Calculated properties

* NbTaW4 (P-1): r2SCAN meta-GGA ΔHf -0.08 eV/atom
* MgSnSr (Pnma): r2SCAN meta-GGA ΔHf -0.67 eV/atom
* Ge4Hf3Ti4Zr (Amm2): SG4 (remark: doubtful: it includes the strain energy of another functional's geometry) ΔHf -0.78 eV/atom
* Mg2S5SeZn4 (P1): DFT (PBEsol) ΔHf -0.98 eV/atom
* Mo3S10Ti2 (Cm): rev-vdW-DF2 (remark: doubtful: it includes the strain energy of another functional's geometry) ΔHf -1.20 eV/atom
* black orthorhombic cesium lead triiodide: LAK (remark: doubtful: it includes the strain energy of another functional's geometry) ΔHf -1.40 eV/atom [experiment: formation enthalpy -538.9 kJ/mol, or -1.117 eV/atom (solution calorimetry in DMSO)]
* Br5In2K3 (I4/mmm): r2SCAN+SOC (remark: doubtful: it includes the strain energy of another functional's geometry) ΔHf -1.56 eV/atom
* Al3As2GaP2 (P3m1): HSE06 hybrid DFT ΔHf -0.62 eV/atom